Bi11Sb (P3m1) | r2SCAN+D4 | cell volume per atom 35.5 A^3/atom
Pb2TiReO6 (Imma) | r2SCAN+U | formation enthalpy -2.02 eV/atom
Li₂MoO₄ (lithium orthomolybdate) (R-3) | r2SCAN meta-GGA | cell volume per atom 13.4 A^3/atom [experimental value: volume = 13.49 Å³/atom (150 K, diffraction)]
potassium sodium chromium oxide KNaCrO₄ (P-1), no spin | r2SCAN meta-GGA | formation enthalpy -2.08 eV/atom